Computed values

formula	symmetry	functional	remark	result	observed
Y2ZnGeO6	Cc, No. 9	r2SCAN	-	calculated least direct gap 3.77 eV	-
ordered GaAs0.6P0.4	Imm2, No. 44	HSE06	-	calculated least direct gap 1.78 eV; density 4.82 g/cm³; energy above competing phases 5 meV/atom	GaAs0.6P0.4 (alloy, F-43m): band gap = 1.91 eV (300 K)
BaHg3Sc2Ru2O12	Pn-3, No. 201	HSE06	-	calculated least direct gap 1.48 eV	-
NaCaSb	F-43m, No. 216	r²SCANh	-	calculated least direct gap 2.71 eV; density 3.08 g/cm³; energy above competing phases 6 meV/atom	-
Cs10Bi8Cu4S19	R3m	r²SCANh	-	calculated least direct gap 2.35 eV; density 4.96 g/cm³; energy above competing phases 58 meV/atom	-
strontium hexaaluminate (SrAl12O19)	-	HSE06	-	calculated least direct gap 6.55 eV	band gap = 7.6 eV (magnetoplumbite, approximate)
ZrTi2O5	P21/c, No. 14	r²SCAN+U	-	calculated least direct gap 1.18 eV	-
LiAg2VO4	P21/c	r2SCAN	-	calculated least direct gap 1.81 eV	-
Er(OH)Se	R-3m, No. 166	r²SCAN+rVV10	4f levels left out	calculated least direct gap 2.66 eV	-
InAlSi2S6	I4/mcm	HSE06	-	calculated least direct gap 3.12 eV	-
SiF4	I-43m	HSE06	-	calculated least direct gap 10.96 eV	-
Cr3O8	P-3	r²SCAN+U	-	calculated least direct gap 0.60 eV	-
NaRh2NbO6	P-31m, No. 162	r2SCAN	-	calculated least direct gap 1.84 eV	-
cubic BiGaO3	-	r2SCAN	-	calculated least direct gap 2.38 eV	-
Ba2BiInO6	Fm-3m, No. 225	HSE06	-	calculated least direct gap 0.89 eV	-
monoclinic Pb3(PO4)2	-	r²SCANh	-	calculated least direct gap 5.01 eV; density 7.26 g/cm³; energy above competing phases -15 meV/atom	density = 7.43 g/cm³ (low-temperature monoclinic, single crystal, X-ray density)
Rb9Pt2C4I5	C2/m	HSE06	-	calculated least direct gap 1.76 eV	-
Sr2MnOS3	P-1, No. 2	r2SCAN	-	calculated least direct gap 2.34 eV	-
Sr2CaHf3(BO3)6	R3, No. 146	PBE0	-	calculated least direct gap 7.82 eV; calculated band gap with spin-orbit coupling 7.71 eV; density 5.11 g/cm³; energy above competing phases 6 meV/atom	-
Tl2RaGeTe4	P21/c, No. 14	HSE06	-	calculated least direct gap 1.72 eV	-
Sr2N2Se	I41/amd, No. 141	HSE06	-	calculated least direct gap 1.77 eV	-
NbP2Se7	C2/m	r²SCAN+rVV10	-	calculated least direct gap 1.06 eV	-
TiCO3	R-3c, No. 167	r²SCAN+U+rVV10	-	calculated least direct gap 1.64 eV	-
Cd3MnFe4Ga4S16	P-42m, No. 111	HSE06	-	calculated least direct gap 2.14 eV	-